{"formula": "S", "sg": "C2221", "case": "+0.75% biaxial strain in the (001) plane", "xc": "r²SCAN+D3(BJ)", "calculated Eg [eV]": 1.93, "observed": "unstrained S (Fddd): band gap 2.65 eV (direct)"}
{"formula": "Cd2Si2Bi3Sb", "sg": "C2", "xc": "SevenNet-l3i5 (machine-learned potential)", "atomic volume [Å3/atom]": 34.5}
{"formula": "Li2SrPbSb2", "sg": "P-3m1", "xc": "PBEsol", "reciprocal of the direction-averaged inverse hole effective mass [m_0]": 0.224, "VRH shear modulus G [GPa]": 27.52, "Young's modulus (Voigt–Reuss–Hill average) [GPa]": 66.54, "elastic tensor component C11 [GPa]": 80.53, "elastic tensor component C12 [GPa]": 18.13}
{"formula": "LuSeF", "sg": "P4/nmm", "xc": "rev-vdW-DF2", "calculated Eg [eV]": 1.05}
{"formula": "VMoSi3Ge", "sg": "Cm", "xc": "LDA", "remark": "doubtful: it includes the strain energy of another functional's geometry", "formation energy from the elements [eV per atom]": -0.45}
{"formula": "LuMoO4Cl", "sg": "P-1", "case": "+2% biaxial strain in the (001) plane", "xc": "r2SCAN", "remark": "without LO-TO splitting", "highest Γ-point phonon frequency [1/cm]": 954}
{"formula": "B2NP", "sg": "P3m1", "case": "(10-10) biaxial strain, ε = +2%", "xc": "PBEsol", "atomic volume [Å3/atom]": 9.0}
{"formula": "LaPt3Cu2", "sg": "P6/mmm", "xc": "LDA", "density of states within about 0.2 eV of the Fermi energy [states/eV per atom]": 0.483}
{"formula": "Al2NP", "sg": "R3m", "case": "(0001) biaxial strain, ε = -3%", "xc": "HSEsol", "strain energy [meV per atom]": 21.57, "direction-averaged in-plane stress σip (positive for tension) [GPa]": -7.922}
{"formula": "ordered Ba0.5Ca0.5Mo2O4", "sg": "Amm2", "xc": "r²SCAN+SOC", "atomic volume [Å3/atom]": 11.9}
{"formula": "BaSr5SSe3Te2", "sg": "Cm", "xc": "r2SCAN", "remark": "doubtful", "me* [m_0]": 0.40}
{"formula": "Rh", "sg": "P63/mmc", "case": "-1% biaxial strain in the (0001) plane", "xc": "r²SCAN+SOC", "atomic volume [Å3/atom]": 13.6, "observed": "unstrained Rh (Fm-3m): volume 13.75 Å³/atom (diffraction)"}
{"formula": "hexagonal La2O3", "case": "+3.6% shear, axes [0001] and [11-20]", "xc": "DD-PBE0", "calculated lowest direct bandgap [eV]": 5.833, "observed": "La2O3 (C-form, Ia-3): optical gap 5.6 eV (film, onset of strong absorption, UV absorption edge)"}
{"formula": "HfNb", "sg": "Cmmm", "xc": "LDA", "calculated Eg [eV]": 0.00, "observed": "HfNb (phase not stated): band gap 0 eV (a metal, no gap)"}
{"formula": "CsLuSTe", "sg": "R3m", "xc": "WC", "me* [m_0]": 0.41}
{"formula": "InTi2C", "sg": "R3m", "xc": "LDA", "formation energy from the elements [eV per atom]": -0.77}